DFT results

PET-OMAD-S (machine-learned potential) predicts that a sheet of ScSbSe3 (+0.8% biaxial strain in its plane) (remark: without LO-TO splitting) has a top optical phonon of 267 cm-1.
r²SCAN gives Y8C2BiPb3 in Amm2 a lattice constant a of 6.823 Å, a lattice constant b of 6.822 Å, a lattice constant c of 16.00 Å, a density of 6.984 g/cm³, a mean distance to the nearest neighbour of 2.665 Å and a shortest distance from Bi to its first shell of neighbours of 3.212 Å.
BEEF-vdW gives CdHgSeTe in P3m1 an energy of formation of -0.3 eV/atom.
rigid-ion Morse (force field) predicts that CaIrO3-type MgGeO3 (under an applied pressure of 8 GPa) has a volume of 9 Å³/atom. When MgGeO3 (C2/c) at ambient pressure is measured, the volume is 10.88 Å³/atom (293 K, diffraction).